Sc4PtZn (space group No. 12) | PBE+rVV10L (remark: doubtful: it includes the strain energy of another functional's geometry) | formation energy: -0.47 eV/atom
NaAuHg (space group No. 187) | DFT (PBE) | formation energy: -0.25 eV/atom
cesium chromium tribromide (CsCrBr3) (space group No. 12) | DFT (PBE) (remark: doubtful: it includes the strain energy of another functional's geometry) | formation energy: -1.25 eV/atom
CoPtNi2Si4 (space group No. 6) | DFT (PBEsol) (remark: doubtful: it includes the strain energy of another functional's geometry) | formation energy: -0.62 eV/atom
AuAg2 (space group No. 139) | DFT (PBEsol) | formation energy: -0.01 eV/atom
ErCr2Ga3 (space group Cmcm) | DFT (PBE) | formation energy: -0.10 eV/atom
Heusler FeCo2Ge (space group Fm-3m) | SevenNet-l3i5 (machine-learned potential) | formation energy: -0.23 eV/atom [experiment: formation enthalpy -46 kJ/mol (give or take 0.022, at 298 K, by direct synthesis calorimetry)]
Ba2BiNbO6 (space group P4/mmm) | RPBE (remark: doubtful: it includes the strain energy of another functional's geometry) | formation energy: -2.33 eV/atom
GdYPt2Pb2 (space group No. 160) | DFT (PBEsol) | formation energy: -0.83 eV/atom
Cu6AlGe (space group Pmm2) | SevenNet-l3i5 (machine-learned potential) | formation energy: -0.11 eV/atom
BaCaLuAsO6 (space group No. 129) | DFT (PBE) | formation energy: -2.58 eV/atom
NiMnP (space group No. 189) | MACE-MPA-0 (machine-learned potential) | formation energy: -0.58 eV/atom
Ba3HfSn2O9 (space group No. 123) | LAK (remark: doubtful: it includes the strain energy of another functional's geometry) | formation energy: -2.97 eV/atom
Zr2MoRh3 (space group No. 166) | PET-OMat-S (machine-learned potential) | formation energy: -0.52 eV/atom
Zr2SiGe (space group No. 47) | DFT (PBEsol) (remark: doubtful: it includes the strain energy of another functional's geometry) | formation energy: -0.65 eV/atom
La2BiAlO6 (space group No. 123) | DFT (PBEsol) | formation energy: -2.43 eV/atom